First-principles data

[DFT (PBEsol)] AlIn₂P₂As (space group Cm), on the lattice of In2GaP2As: hole mass (harmonic mean over directions) = 0.168 m_e
[DFT (PBEsol)] Pb3S2Te (space group Immm) (remark: without LO-TO splitting): highest zone-center phonon frequency = 202 cm-1
[WC] half-Heusler ZrNiSn (space group F-43m): calculated band gap = 0.51 eV; vs measured: band gap 0.46 eV (activation of high-temperature resistivity)
[HSE06 hybrid DFT] Be₂Cd₃Se₃Te₂ (space group R3m), at 4 GPa: calculated band gap = 0.00 eV
[HSE06 hybrid DFT] AuCa₂O₂Cl (space group R3̄m), -1% biaxial strain in the (0001) plane: strain normal to the (0001) plane = 0.642 %
[optB88-vdW] Ti3Nb4N7 (space group R-3m) (remark: doubtful: it includes the strain energy of another functional's geometry): formation energy = -1.71 eV/atom
[r2SCAN meta-GGA] Sb2Ir2O7 (space group Fd-3m): formation energy = -1.08 eV/atom
[DFT-LDA] SrGe₂Se₃ (space group Immm): calculated smallest direct gap = 0.899 eV
[N12] Sn5STe4 (space group R-3m), at 2 GPa: volume = 28.5 Å³/atom
[r²SCAN+D3(BJ)] Sn₆H₁₆O₄P₂ (space group P1̄): mean electron effective mass = 0.56 m_e
[WC] Rh₃Pt₃Ti₂ (space group R3̄m): density of states within about 0.2 eV of the Fermi level = 0.594 states/eV per atom
[EAM (force field)] Au₂Pd₇ (space group P3̄1m): lowest optical phonon at the zone centre (negative if imaginary) = 61.61 cm⁻¹
[r2SCAN meta-GGA] PbV₆Ta₄Si (space group P3̄m1): formation energy = -0.11 eV/atom
[GAM] BaCu2O3 (space group Cmmm): density of states within about 0.2 eV of the Fermi level = 0.321 states/eV per atom
[SevenNet-0 (machine-learned potential)] Sn₂Pd₅Ag₅ (space group Pmmm): formation energy = -0.18 eV/atom
[PET-OMat-S (machine-learned potential)] ScIn2B2N5 (space group R3m) (remark: without LO-TO splitting): highest zone-center phonon frequency = 1147 cm-1
[BEEF-vdW] BeS (space group P4₂/mnm): formation energy = -1.06 eV/atom; vs measured: BeS (F-43m): formation enthalpy -55.8 kcal/mol (298 K)
[r²SCAN+rVV10] Ag₂Sb₂MnSe₆ (space group C2), C2 order with 44% unlike pairs: net magnetic moment = 0.35 μB/atom
[DFT (PBEsol)] Fe₂Lu₂O₃Se₂ (space group I4/mmm): volume = 14.6 Å³/atom
[DFT (PBEsol)] Ta3N5 (space group Cmcm), -3% uniaxial strain along [001]: calculated smallest direct gap = 1.314 eV
[DFT-LDA] TaN (space group P-62m), +2% uniaxial strain along [1-100] (remark: doubtful: the average over energy may be far from the value at the Fermi level itself, and can even change the other way): density of states within about 0.2 eV of the Fermi level = 0.108 states/eV per atom
[SevenNet-l3i5 (machine-learned potential)] HfZrRh4 (space group F-43m): volume = 16.7 Å³/atom
[r2SCAN meta-GGA] AlNi₄W (space group F4̄3m), on the lattice of WMn4Al (remark: doubtful): Poisson's ratio (Hill average) = 0.349, longitudinal speed of sound in a polycrystal = 5.286 km/s, transverse speed of sound in a polycrystal = 2.548 km/s, elastic Debye temperature = 368.8 K
[DFT-LDA] ZrSiO₄ (space group Cmmm): calculated band gap = 1.36 eV; vs measured: ZrSiO4 (body-centred tetragonal, I41/amd): band gap 6.5 eV (approximate experimental value)